Simulation summary

AlGaHfMoO8 (Cm) (+2.4% biaxial strain in the (010) plane) was studied in HSE06@PBE, where its computed bandgap energy equals 3.50 eV.

A two-dimensional crystal of W2SSe3 (+1.6% uniaxial strain in its plane, at right angles to a shortest lattice vector, other dimensions held) was studied in HSE06@PBE, where its computed bandgap energy equals 1.94 eV.

low cristobalite (silicon(IV) oxide) (-1.5% uniaxial strain along [001]) was studied in HSE06@PBE, where its computed bandgap energy equals 7.34 eV. In the lab, unstrained SiO2 (phase not stated) shows a band gap of 8.95 eV.

Within DFT (PBEsol), Na4MgTe2Cl2 (I4/mmm) (-2.25% uniaxial strain along [110]) is found to have a computed bandgap energy of 0.60 eV.

NbSnS4 (P-3m1) (on the lattice of TiSnS4) was studied in PBE+D3(BJ), where its computed bandgap energy equals 0.00 eV.

Within GW (G₀W₀@PBE), tantalum dioxide fluoride (TaO2F) (P4/mmm) (+1.5% uniaxial strain along [110]) is found to have a computed bandgap energy of 2.86 eV. Experiment gives unstrained TaO2F (perovskite-type with empty A site, Pm-3m) a band gap of 4.1 eV (powder, diffuse reflectance).

Ga7AlAs8 (P3m1) was studied in WC, where its computed bandgap energy equals 0.58 eV.

Within r²SCAN0, ZrO2 (Pca21) is found to have a computed bandgap energy of 6.59 eV. In experiments on ZrO2 (P21/c), the band gap is 5.3 eV.

A sheet of Bi2S3 was studied in HSE06@PBE, where its computed bandgap energy equals 1.69 eV.

Within HSE06@PBE, Li2Pb2Mg2O5 (P-3m1) is found to have a computed bandgap energy of 1.00 eV.

lithium aluminum disulfide (LiAlS2) (P3m1) was studied in DFT (PBE), where its computed bandgap energy equals 0.00 eV.

Within PBE+D3(BJ), NaCl-type caesium chloride is found to have a computed bandgap energy of 4.97 eV. As measured, CsCl (Pm-3m) has a band gap of 8.2 eV.

Within HSE06@PBE, HfZr3O8 (Pmm2) is found to have a computed bandgap energy of 6.18 eV.

Ga4SbP3As2 (Cm) (+1% biaxial strain in the (001) plane) was studied in DFT (PBEsol) (remark: doubtful: the gap is so narrow that the bands may be crossed or inverted), where its computed bandgap energy equals 0.10 eV.

A two-dimensional crystal of antimony tritelluride (Sb2Te3) was studied in HSE06@PBE, where its computed bandgap energy equals 1.14 eV.

phosphorus(V) sulfide (P2S5) (Fdd2) was studied in DFT (LDA), where its computed bandgap energy equals 1.38 eV.

LaNaO2 (R-3m) (at 10 GPa) was studied in HSE06+D3(BJ), where its computed bandgap energy equals 3.45 eV.

Within MS2, Mg2TiGeO6 (R3) is found to have a computed bandgap energy of 3.67 eV.

HfZr3Ti2N6 (Amm2) (+1.5% biaxial strain in the (001) plane) was studied in DFT (PBEsol), where its computed bandgap energy equals 0.00 eV.

Ta3VO10 (Pm) (+1.2% biaxial strain in the (001) plane) was studied in HSE03, where its computed bandgap energy equals 2.72 eV.

Within DFT (PBE), CuZnAlAs2 (Pmmm) is found to have a computed bandgap energy of 0.00 eV.

Within DFT (PBEsol), HfGeO4 (P-4m2) is found to have a computed bandgap energy of 0.99 eV.

Within DFT (PBEsol), ZrGeTiSiO8 (I-4m2) (at 10 GPa) is found to have a computed bandgap energy of 1.50 eV.

Mg3Zn5Te8 (Pm) was studied in HSE06@PBE, where its computed bandgap energy equals 2.20 eV.

Within DFT (LDA), CuPt-ordered In2PAs (R3m) (+0.5% uniaxial strain along [0001]) is found to have a computed bandgap energy of 0.00 eV.

Within DFT (PBE), LaGe2TaO6 (P4/mmm) is found to have a computed bandgap energy of 0.00 eV.

rhodium aluminide (RhAl) (R-3m) was studied in DFT (r2SCAN), where its computed bandgap energy equals 0.00 eV.

Within hybrid DFT (HSE06), Zn2NCl (P3m1) is found to have a computed bandgap energy of 1.17 eV. In experiments on Zn2NCl (Pna21), the band gap is 3.21 eV.

Within LDA (VWN), Pb2FeNbO6 (P4/mmm) (+1.5% biaxial strain in the (100) plane) is found to have a computed bandgap energy of 0.00 eV. In the lab, unstrained PbFe0.5Nb0.5O3 (perovskite, Cm) shows a band gap of 2.67 eV (ceramic).

GeZrTi2O8 (I-4m2) was studied in DFT (PBEsol), where its computed bandgap energy equals 1.81 eV.

Within DFT (LDA), Hf4ZrSe10 (P-3m1) (remark: doubtful: the gap is so narrow that the bands may be crossed or inverted) is found to have a computed bandgap energy of 0.09 eV.

Ru4SnSi3 (R3) was studied in RPBE (remark: doubtful: the gap is so narrow that the bands may be crossed or inverted), where its computed bandgap energy equals 0.04 eV.